Calculated properties

When NaCl-type ScAs is calculated with DFT (PBEsol), the density of states at the Fermi level is 0.131 states/eV per atom.
When Ru3RhAl4 [P4/mmm] (P4/mmm-type order, 33% pairs of dissimilar atoms) is calculated with LDA (VWN), the calculated band gap is 0.00 eV.
When CaCdO2 [P4/mmm] (biaxially strained by +3.6% in the (001) plane, cell otherwise fixed) is calculated with DFT (LDA), the energy relative to the unstrained cell is 29.86 meV/atom and the mean in-plane stress, positive in tension is 9.613 GPa.
We ran CHGNet 0.3.0 (machine-learned potential) on orthorhombic ZnSiN2 [Pna21] and found that its volume is 10.6 Å³/atom.
When Ga2CS [R3m] ([0001] axis strained uniaxially by -1%) is calculated with DFT (PBE), the calculated smallest direct gap is 1.161 eV.
When Ba2ZrPbO6 [P4/mmm] is calculated with SevenNet-l3i5 (machine-learned potential), the bulk modulus is 133 GPa.
When ZrPtSSe3 [P3m1] is calculated with PET-OMAD-S (machine-learned potential) (remark: doubtful: it includes the strain energy of another functional's geometry), the energy of formation is -0.94 eV/atom.
When Ba2PbSn3O9 [P4/mmm] is calculated with DFT (r2SCAN) (remark: doubtful), the hole mass (harmonic mean over directions) is 1.606 m_e.
When Sn2SSe [P4/mmm] (on the lattice of Ge2SSe) is calculated with DFT (PBEsol), the calculated band gap is 0.00 eV.
We ran DFT (r2SCAN) on a nanosheet of HfTe5 (isotropic in-plane strain of +1.5%) and found that its mean distance to the nearest neighbour is 2.892 Å, its height between the outermost atoms is 5.354 Å, its shortest distance from Hf to its first shell of neighbours is 2.969 Å and its longest distance from Hf to its first shell of neighbours is 2.998 Å.
When Pb2SSe [R-3m] (+4.5% biaxial strain in the (0001) plane) is calculated with hybrid DFT (HSE06), the calculated smallest direct gap is 0.758 eV. In experiments on unstrained PbS0.5Se0.5 (alloy, Fm-3m), the band gap is 0.33 eV (300 K).
When 4H-SiC is calculated with DFT (PBEsol), the lowest optical phonon at the zone centre (negative if imaginary) is 188.6 cm⁻¹, the mean electronic relative permittivity is 7.209, the long-wavelength refractive index (mean over directions) is 2.685 and the birefringence (extraordinary less ordinary index) is 0.059. In experiments on it, the electronic permittivity is 6.78 (4-layer polytype, along c, fit to measured refractive indices) and the refractive index is 2.6 (4H, 300 K, approximate, below the gap and above infrared absorption bands). In experiments on SiC (4-layer polytype, P63mc), the size of the birefringence is 0.0543 (doped, at 584 nm, interference fringes in a prism).
We ran DFT (PBE) on Hf2V3Ru [P63/mmc] and found that its volume is 16.3 Å³/atom.
When NaNbN2 [R-3m] ([1-100] axis strained uniaxially by +1%) is calculated with DFT (PBE), the energy relative to the unstrained cell is 1.296 meV/atom and the uniaxial stress, positive in tension is 3.607 GPa.
When HfVCN [P3m1] is calculated with DFT (PBEsol) (remark: doubtful), the density of states within about 0.2 eV of the Fermi level is 0.174 states/eV per atom.
When InAl4GaN6 [P3m1] is calculated with DFT (LDA), the density is 4.678 g/cm³, the mean distance to the nearest neighbour is 1.900 Å, the lattice constant a is 3.160 Å, the lattice constant c is 15.45 Å and the mean distance from the Ga site to its first shell of neighbours is 1.936 Å.
When In3AlO6 [R3] is calculated with SevenNet-0 (machine-learned potential) (remark: without LO-TO splitting), the top optical phonon is 597 cm-1.
When Mg6ZnO7 [R-3m] is calculated with DFT (r2SCAN), the mean electron mass is 0.48 m_e.
When Ag3Cu3Sn2 [Pm] ([001] axis strained uniaxially by -1%) is calculated with DFT (PBEsol), the volume is 16.0 Å³/atom.
When Mo4SSeTe6 [P3m1] ((0001) biaxial strain, ε = +0.8%) is calculated with r2SCAN+rVV10, the energy relative to the unstrained cell is 1.514 meV/atom and the mean in-plane stress, positive in tension is 1.336 GPa.
We ran DFT (LDA) on V2SSe3 [P3m1] and found that its density of states within about 0.2 eV of the Fermi level is 0.988 states/eV per atom, its spin polarisation near the Fermi level is -8.89 % and its largest spin moment on one atom is 0.211 μB.
When TiSnS4 [Imma] is calculated with LAK (remark: doubtful: it includes the strain energy of another functional's geometry), the energy of formation is -0.94 eV/atom.
When In2O3 [Pbcn] (+1.5% biaxial strain in the (001) plane, other dimensions held) is calculated with MACE-MPA-0 (machine-learned potential), the energy relative to the unstrained cell is 6.236 meV/atom and the mean in-plane stress, positive in tension is 5.029 GPa.
We ran DFT (r2SCAN) on Sc2InAl3N6 [Cm] (biaxially strained by -4.5% in the (001) plane, cell otherwise fixed) and found that its mean electron mass is 0.54 m_e.